Simulation summary

Formula & Space group & Case & lab value & Functional & Remark & top zone-centre optical mode [cm-1] \\
\hline
In2S3 & R-3m, rhombohedral & -0.75% biaxial strain in the (0001) plane & unstrained In2S3 (tetragonal defect spinel, I41/amd): highest zone-centre phonon = 367 cm⁻¹ (Raman scattering) & PBE+D3(BJ) & without LO-TO splitting & 293 \\